{"compound": "tetragonal Al4FeGa2Sc2", "space_group": "I4/mmm, tetragonal", "system": "same cell size and shape as Sc2FeAl4Si2", "method": "vdW-DF-cx", "electronic DOS in a window of about ±0.2 eV centered on the Fermi energy [states/eV per atom]": 0.497}
{"compound": "rhombohedral CdGeO3 (cadmium metagermanate)", "space_group": "R-3c, rhombohedral", "method": "MACE-MPA-0 (machine-learned potential)", "E_f [eV atom⁻¹]": -1.48}
{"compound": "monoclinic Cu2HgPbS3Se", "space_group": "Cm, monoclinic", "method": "PET-OMAD-S (machine-learned potential)", "arithmetic mean of the Voigt and Reuss shear moduli [GPa]": 18.56, "aggregate Young's modulus Y (VRH) [GPa]": 50.69, "Poisson's ratio from the Hill-averaged bulk and shear moduli": 0.365, "polycrystalline P-wave velocity [km/s]": 3.644, "polycrystalline transverse sound velocity [km/s]": 1.679, "ΘD (elastic) [K]": 199.8}
{"compound": "CuSnSb", "space_group": "P3m1", "method": "GGA-PBEsol", "lowest zone-centre optic mode frequency (negative when imaginary) [cm-1]": 92.61}
{"compound": "BiTe", "space_group": "P63/mmc", "method": "GFN1-xTB (tight binding)", "volume [Å^3/atom]": 29.7, "measured": "BiTe (P-3m1): volume 33.94 Å³/atom (diffraction)"}
{"compound": "rhombohedral CaI3In", "space_group": "R3m, rhombohedral", "method": "PET-OMAD-S (machine-learned potential)", "remark": "without LO-TO splitting", "ω_max(Γ) [cm-1]": 173}
{"compound": "TaNbVWTe8", "space_group": "Cm", "system": "+4.5% biaxial strain in the (100) plane", "method": "r²SCAN", "electronic DOS in a window of about ±0.4 eV centered on the Fermi energy [states/eV per atom]": 0.477, "spin polarization near EF [%]": 2.30, "highest spin magnetic moment among all atomic sites [μ_B]": 1.886}
{"compound": "triclinic CdPbSe4Sn2", "space_group": "P-1, triclinic", "method": "PET-MAD-S 1.6 (machine-learned potential)", "arithmetic mean of the Voigt and Reuss shear moduli [GPa]": 23.91, "aggregate Young's modulus Y (VRH) [GPa]": 62.20, "highest zone-center phonon frequency of the computed cell [cm-1]": 149.2, "relative energy E_rel (reference: P2/m ordering) [meV atom⁻¹]": -7.093, "Poisson's ratio from the Hill-averaged bulk and shear moduli": 0.301, "polycrystalline P-wave velocity [km/s]": 3.521}